First-principles data

GGA-PBEsol run on ordered In0.5Ga0.5P0.25Sb0.75 [Amm2] finished: E_f = -0.09 eV per atom
GGA-PBE run on CsNiCl3-type cesium cadmium bromide finished: E_f = -1.36 eV per atom; vs observed: formation enthalpy = -743 kJ/mol (powder, 298.1 K, solution calorimetry)
rSCAN run on awaruite (FeNi3) (remark: doubtful: it includes the strain energy of another functional's geometry) finished: E_f = -0.12 eV per atom
vdW-DF2 run on Zr8C3N5 [Cm] (remark: doubtful: it includes the strain energy of another functional's geometry) finished: E_f = -1.55 eV per atom